formula; symmetry; method; volume [Å³/atom]; observed
InS; C2/m, #12; optB88-vdW; 26.8; InS (Pnnm): volume = 23.29 Å³/atom (diffraction)
Mg4TeSe3; P63mc, #186; PBEsol; 27.8; -